Calculated properties

With EAM (force field), we obtain for NiAl6 in R-3m a cell volume per atom of 15.9 Å³/atom.

With EAM (force field), we obtain for W6Mo in C2/m a cell volume per atom of 15.9 Å³/atom.

With Stillinger-Weber (force field), we obtain for zinc telluride a cell volume per atom of 28.4 Å³/atom. As measured, ZnTe (F-43m) has a volume of 28.08 Å³/atom (diffraction).

With DFT-PBEsol, we obtain for B1 potassium fluoride a cell volume per atom of 18.7 Å³/atom. In experiments on it, the volume is 19.11 Å³/atom (diffraction).

Calculations on TaPO5 in P4/nmm with DFT-PBE yield a cell volume per atom of 12.3 Å³/atom. Experimentally, TaPO5 (P21/c) has a volume of 14.08 Å³/atom (diffraction).

With DFT (r2SCAN), we obtain for Cd4HgS5 in R3m a cell volume per atom of 25.6 Å³/atom.

Calculations on MnZnOTe in P3m1 with DFT-PBE yield a cell volume per atom of 20.7 Å³/atom.

Calculations on Ru3RhCo2Al6 in Cmmm with vdW-DF2 yield a cell volume per atom of 13.8 Å³/atom.

Calculations on Na4Sb4Se7S in R3m with DFT-PBEsol yield a cell volume per atom of 25.0 Å³/atom.

Calculations on CdHg3STe3 in Pmm2 with MACE-MPA-0 (machine-learned potential) yield a cell volume per atom of 34.4 Å³/atom.

With RPBE, we obtain for In2GaAlSb2As2 in Pmm2 a cell volume per atom of 30.6 Å³/atom.

Calculations on fcc elemental ruthenium with LAK yield a cell volume per atom of 14.1 Å³/atom. In experiments on Ru (P63/mmc), the volume is 13.57 Å³/atom (diffraction).

With SevenNet-0 (machine-learned potential), we obtain for Ta2Nb2MoWP6 in Amm2 a cell volume per atom of 15.4 Å³/atom.

Calculations on cubic BaTiO3 in Pm-3m with PET-OMAD-S+D3(BJ) (machine-learned potential) yield a cell volume per atom of 12.3 Å³/atom. In experiments on it, the volume is 12.86 Å³/atom (diffraction).

With PET-OMat-S+D3(BJ) (machine-learned potential), we obtain for HfZrS4 in P21/m a cell volume per atom of 21.7 Å³/atom.

With SevenNet-l3i5 (machine-learned potential), we obtain for SrAu2 in P6/mmm a cell volume per atom of 26.3 Å³/atom. Experimentally, SrAu2 (Imma) has a volume of 24.15 Å³/atom (diffraction).

With WC, we obtain for HfZrNb2O8 in Pm a cell volume per atom of 11.0 Å³/atom.

Calculations on Ga4SbAs2P in P-42m with GFN1-xTB (tight binding) yield a cell volume per atom of 24.8 Å³/atom.

With DFT-PBE, we obtain for CoGe2 in P-3m1 a cell volume per atom of 14.8 Å³/atom.

With PET-MAD-S 1.6 (machine-learned potential), we obtain for Pb2TeS in P4/mmm a cell volume per atom of 31.1 Å³/atom.

With DFT-PBE, we obtain for Pb4TeSe3 in Pm-3m a cell volume per atom of 31.5 Å³/atom.

Calculations on HfSiSe in P4/nmm with PET-OMAD-S+D3(BJ) (machine-learned potential) yield a cell volume per atom of 17.0 Å³/atom. Measurements on it find a volume of 18.27 Å³/atom (diffraction).

With r²SCAN+rVV10, we obtain for AgBP2S6 in C2 a cell volume per atom of 20.7 Å³/atom.

With PET-OMat-S (machine-learned potential), we obtain for TiCoNiAl in P4mm a cell volume per atom of 12.7 Å³/atom.

Calculations on Cu2GaAlO4 in P-3m1 with DFT (LDA) yield a cell volume per atom of 10.2 Å³/atom.

Calculations on VMo3Co4Si4 in P-43m with DFT-PBE yield a cell volume per atom of 14.0 Å³/atom.

With DFT-PBEsol, we obtain for Na2K2H3Cl in I4/mmm a cell volume per atom of 21.6 Å³/atom.

With DFT (LDA), we obtain for Sb2S2Te in Cm a cell volume per atom of 25.7 Å³/atom.

With PET-MAD-S 1.6+D3(BJ) (machine-learned potential), we obtain for AlB3N2P2 in P21/m a cell volume per atom of 13.1 Å³/atom.

With DFT (r2SCAN), we obtain for Cd3ZnTe4 in Amm2 a cell volume per atom of 33.5 Å³/atom.

With PBE+D3(BJ), we obtain for Zr2Br5Cl3 in P1 a cell volume per atom of 30.8 Å³/atom.

Calculations on molybdenum digermanide in Pnma with DFT-PBEsol yield a cell volume per atom of 15.5 Å³/atom. Experimentally, it has a volume of 15.65 Å³/atom (diffraction).